Calculated properties

Task: estimate the DD-r²SCANH with spin-orbit coupling result for AlVTe2O8 [P21/c] (on the r2SCAN+rVV10 structure).
Answer: calculated smallest direct gap 4.70 eV
In the lab, it shows a band gap of 2.9 eV (UV-vis diffuse reflectance).

Q: What does LDA give for Cs2ZnGe3Se8 [P2_12_12_1, no. 19]?
A: The calculated smallest direct gap is 1.11 eV.
Experimentally, it has a band gap of 2.31 eV (orthorhombic).

Task: estimate the B3LYP result for Cs2NaBiCl6 [Fm-3m] (on the r2SCAN+rVV10 structure).
Answer: calculated smallest direct gap 5.26 eV

Q: What does HSEsol give for PrAlO3 [R-3c, no. 167] (remark: 4f levels left out)?
A: The calculated smallest direct gap is 5.51 eV.

Task: estimate the G0W0 from r²SCAN, plus r²SCAN's shift by spin-orbit coupling result for zinc blende CdTe (after r2SCAN+rVV10 structural relaxation).
Answer: calculated smallest direct gap 1.54 eV
Measurements on CdTe (F-43m) find a band gap of 1.45 eV (298 K).

Task: estimate the DD-RSH-CAM result for pyrite FeS2 (using the r²SCAN-relaxed structure).
Answer: calculated smallest direct gap 2.64 eV

Task: estimate the HISS result for scheelite-type BaMoO4 [I41/a] (on the r2SCAN structure).
Answer: calculated smallest direct gap 6.31 eV
As measured, it has an optical gap of 4.3 eV (scheelite, powder, solid-state synthesis at 900 C, crystallite size 154 nm, UV-Vis absorption).

Q: What does optB88-vdW give for SnF4 [I4/mmm, no. 139]?
A: The calculated smallest direct gap is 3.37 eV.

Task: estimate the B3LYP result for Sr2(VO)3(SeO3)5 [Pnma, no. 62] (geometry: r2SCAN+U).
Answer: calculated smallest direct gap 4.12 eV

Q: What does r2SCAN give for spinel CdCr2Se4 [Fd-3m, no. 227]?
A: The calculated smallest direct gap is 1.08 eV.
In the lab, it shows an optical gap of 1.32 eV (spinel, absorption edge).

Q: What does r²SCAN+D3 give for KAg2SbS4 [I-42m, no. 121]?
A: The calculated smallest direct gap is 1.38 eV.

Task: estimate the TASK result for γ-Ag2WO4 [Fd-3m] (on the r2SCAN structure).
Answer: calculated smallest direct gap 3.26 eV
When it is measured, the band gap is 3.21 eV (powder, diffuse reflectance).

Q: What does HSE06 give for GaF3 [R-3c] (on the r2SCAN structure)?
A: The calculated smallest direct gap is 7.77 eV.
When it is measured, the band gap is 9.8 eV.

Q: What does HSE06, corrected for spin-orbit coupling give for ferroelectric LiTaO3 [R3c, no. 161]?
A: The calculated smallest direct gap is 5.33 eV.
When LiTaO3 (R3c) is measured, the smallest direct gap is 4.9 eV (298 K).

Task: estimate the BEEF-vdW result for calcite CaCO3.
Answer: calculated smallest direct gap 5.27 eV

Task: estimate the RPBE result for β-NaFeO2.
Answer: calculated smallest direct gap 1.72 eV

Task: estimate the an optimally tuned hybrid with spin-orbit coupling result for Y3Sc2Al3O12 garnet (using the r²SCAN-relaxed structure).
Answer: calculated smallest direct gap 7.27 eV
In experiments on it, the band gap is 6.0 eV (garnet, 298 K).

Q: What does HSE06 give for Tb4GaSbS9 [Aea2, no. 41] (using the r²SCAN-relaxed structure) (remark: 4f levels left out)?
A: The calculated smallest direct gap is 3.16 eV.
As measured, it has a band gap of 2.44 eV (orthorhombic).

Q: What does revPBE+D3 give for Sn2P2Se6 [P2_1/c, no. 14]?
A: The calculated smallest direct gap is 1.20 eV.
When Sn2P2Se6 (P21/c) is measured, the band gap is 1.73 eV (single crystal).

Task: estimate the CAM-B3LYP result for HgCl2 [Pnma, no. 62] (after r2SCAN+rVV10 structural relaxation).
Answer: calculated smallest direct gap 7.11 eV
In the lab, it shows a band gap of 4.4 eV.

Task: estimate the HSEsol result for BiSeI [Pnma, no. 62].
Answer: calculated smallest direct gap 2.16 eV
When BiSeI (Pnma) is measured, the smallest direct gap is 1.39 eV (film, room-temperature photoluminescence peak).

Q: What does PBE0 give for AuI [P4_2/ncm, no. 138]?
A: The calculated smallest direct gap is 4.16 eV.

Task: estimate the revPBE+D3 result for BaCuSF [P4/nmm, no. 129].
Answer: calculated smallest direct gap 1.65 eV
Experimentally, it has a band gap of 3.2 eV (298 K, bulk sample, undoped).

Task: estimate the HSE06+D3 result for Ag3PO4 [P-43n, no. 218].
Answer: calculated smallest direct gap 1.93 eV

Q: What does r²SCANh give for chalcopyrite CuAlS2?
A: The calculated smallest direct gap is 3.01 eV.
When it is measured, the band gap is 3.5 eV (chalcopyrite, 298 K).

Q: What does vdW-DF3-opt2 give for cubic BN?
A: The calculated smallest direct gap is 8.82 eV.
As measured, BN (hexagonal layered, P63/mmc) has a smallest direct gap of 6.36 eV (film, 300 K, photocurrent excitation spectroscopy).

Q: What does vdW-DF2 give for Cs2Hg3S4 [Ibam]?
A: The calculated smallest direct gap is 1.40 eV.
Measurements on Cs2Hg3S4 (Ibam) find an optical gap of 2.8 eV (roughly, at an unstated temperature).

Task: estimate the RPBE result for wurtzite-stannite Cu2CdGeS4 [Pmn2_1, no. 31].
Answer: calculated smallest direct gap 0.27 eV
Measurements on it find a band gap of 2.05 eV (orthorhombic wurtzite-like, quoted from earlier experiment).

Task: estimate the HSEsol result for Tl3VS4 [I-43m, no. 217].
Answer: calculated smallest direct gap 2.78 eV
In the lab, it shows a band gap of 1.76 eV (cubic, photoconductivity).

Q: What does HSEsol give for LiOH [P4/nmm, no. 129]?
A: The calculated smallest direct gap is 5.91 eV.

Q: What does MS2 give for chalcopyrite CuGaTe2?
A: The calculated smallest direct gap is 0.60 eV.
Measurements on it find a band gap of 1.24 eV (chalcopyrite).

Q: What does QSGW with the vertex give for orthorhombic ZnSb (using the r²SCAN-relaxed structure)?
A: The calculated smallest direct gap is 0.93 eV.